{"compound": "MgCdZn3Se5", "space_group": "R3m, No. 160", "system": "on the lattice of MgCdZn3S5", "method": "r²SCAN", "theoretical min. direct gap [eV]": 1.959}
{"compound": "Sc2GaN3", "space_group": "I4/mmm, No. 139", "method": "WC", "theoretical min. direct gap [eV]": 0.431}
{"compound": "K2Na2SiO4", "space_group": "C2/m, No. 12", "method": "GW (G₀W₀@r²SCAN)", "theoretical min. direct gap [eV]": 2.002}
{"compound": "rock-salt calcium telluride", "system": "-1.2% biaxial strain in the (001) plane", "method": "GW (G₀W₀@PBE)", "theoretical min. direct gap [eV]": 3.890}
{"compound": "Rb2K2CdP2", "space_group": "R-3m, No. 166", "method": "TASK", "theoretical min. direct gap [eV]": 2.733}
{"compound": "ordered Sn0.5Ge0.5O2", "space_group": "I-4m2, No. 119", "system": "-2.4% biaxial strain in the (001) plane", "method": "r²SCANh", "theoretical min. direct gap [eV]": 3.630}
{"compound": "CdSiN2", "space_group": "I-42d", "system": "at 4 GPa", "method": "r²SCAN+D4", "theoretical min. direct gap [eV]": 2.912}
{"compound": "Mo2SSe2Te", "space_group": "Pm, No. 6", "system": "-1% biaxial strain in the (001) plane", "method": "HSE06+D3", "theoretical min. direct gap [eV]": 1.770, "ΔE vs. the undeformed cell [meV per atom]": 3.088, "half-trace of the in-plane stress tensor (compression negative) [GPa]": -2.319}
{"compound": "MgCdPbZnSe4", "space_group": "I-4", "method": "HSE12s", "theoretical min. direct gap [eV]": 2.810}
{"compound": "nickel dioxide", "space_group": "R-3m, No. 166", "method": "r²SCAN+D3(BJ)", "theoretical min. direct gap [eV]": 1.603}
{"compound": "ordered AlAs0.4Sb0.6", "space_group": "I-4m2, No. 119", "method": "HSE06", "theoretical min. direct gap [eV]": 1.419}
{"compound": "CsRbNaAlH6", "space_group": "F-43m, No. 216", "system": "-0.5% biaxial strain in the (001) plane", "method": "HSE06", "theoretical min. direct gap [eV]": 3.642}
{"compound": "boron monosulfide", "space_group": "Fmm2, No. 42", "method": "r²SCAN+D3(BJ)", "theoretical min. direct gap [eV]": 3.437}
{"compound": "AgCuSc2Se4", "space_group": "I-42m", "method": "AM05+U", "theoretical min. direct gap [eV]": 1.544}
{"compound": "Na2RuO2Cl4", "space_group": "I4/mmm, No. 139", "method": "GW (G₀W₀@r²SCAN)", "theoretical min. direct gap [eV]": 3.906}
{"compound": "MgCd4S2Se3", "space_group": "R3m, No. 160", "system": "-4.5% uniaxial strain along [0001]", "method": "HSE06", "theoretical min. direct gap [eV]": 1.927, "ΔE vs. the undeformed cell [meV per atom]": 11.27, "σ_uniaxial (tensile > 0) [GPa]": -2.862}
{"compound": "LiBaBi", "space_group": "P4/nmm", "method": "AM05", "theoretical min. direct gap [eV]": 0.202}
{"compound": "HfZrN2O", "space_group": "I4mm, No. 107", "method": "GGA-PBEsol", "theoretical min. direct gap [eV]": 1.983}
{"compound": "RbPdO6Br", "space_group": "P312", "system": "on the lattice of CsPdO6Br", "method": "evGW0@PBEsol", "theoretical min. direct gap [eV]": 3.443}
{"compound": "AgBiOSe", "space_group": "P4/nmm, No. 129", "system": "+1.5% biaxial strain in the (110) plane", "method": "MN12-SX", "theoretical min. direct gap [eV]": 1.272}
{"compound": "ordered Si0.5Ge0.5", "space_group": "Pmma, No. 51", "method": "revM11", "theoretical min. direct gap [eV]": 4.927}
{"compound": "cadmium sulfide", "space_group": "P3121, No. 152", "method": "B1WC", "theoretical min. direct gap [eV]": 2.026, "expt.": "CdS (P63mc): band gap 2.42 eV (bulk)"}
{"compound": "In2GaN3", "space_group": "P-3m1, No. 164", "method": "GW (G₀W₀@HSE06)", "theoretical min. direct gap [eV]": 1.730}
{"compound": "ordered Ge0.5Si0.5O2", "space_group": "Cmmm, No. 65", "system": "at 9 GPa", "method": "B1WC", "theoretical min. direct gap [eV]": 5.358}
{"compound": "YBS3", "space_group": "C2/m, No. 12", "system": "+2.25% biaxial strain in the (001) plane", "method": "MVS", "theoretical min. direct gap [eV]": 2.195}
{"compound": "CsInSe2", "space_group": "I-4m2", "method": "HSE06", "theoretical min. direct gap [eV]": 2.029}
{"compound": "magnesium telluride", "space_group": "F-43m, No. 216", "system": "-1.2% uniaxial strain along [001]", "method": "HSE06", "theoretical min. direct gap [eV]": 3.235, "expt.": "unstrained MgTe (F-43m): band gap 3.5 eV (quoted in the Experimental column of Table 1)"}
{"compound": "dipotassium diselenide", "space_group": "Immm, No. 71", "method": "HSE06", "theoretical min. direct gap [eV]": 2.284}
{"compound": "tetragonal barium peroxide", "system": "-0.75% uniaxial strain along [001]", "method": "GGA-PBEsol", "theoretical min. direct gap [eV]": 2.036}
{"compound": "indium tantalate", "space_group": "Cmmm, No. 65", "system": "on the lattice of GaTaO4", "method": "GGA-PBEsol", "theoretical min. direct gap [eV]": 2.815}
{"compound": "Cu3NbSe2Te2", "space_group": "Cmm2, No. 35", "method": "HSE06", "theoretical min. direct gap [eV]": 2.210}
{"compound": "RbCsS", "space_group": "P4/nmm, No. 129", "method": "RS-DDH", "theoretical min. direct gap [eV]": 3.575}